PBEsol predicts that hexagonal zinc telluride (space group P63mc) has a V/N of 28.0 Å3/atom. In the lab, ZnTe (P63mc) shows a volume of 27.59 Å³/atom (diffraction). MACE-MPA-0 (machine-learned potential) gives Ge2AlTaO6 (space group P4/mmm) a wavenumber of the lowest-lying optical phonon at the Brillouin zone centre (negative if imaginary) of -254.3 1/cm. PBEsol gives CuAu-ordered silver indium selenide (space group P-4m2) an arithmetic mean of the Voigt and Reuss shear moduli of 14.31 GPa, an aggregate Young's modulus Y (VRH) of 39.48 GPa, a C11 of 78.69 GPa, a C12 of 35.37 GPa, a C13 of 48.85 GPa and a C33 of 67.66 GPa. r2SCAN gives LiBeP (space group P4/nmm) a calculated band gap of 1.54 eV.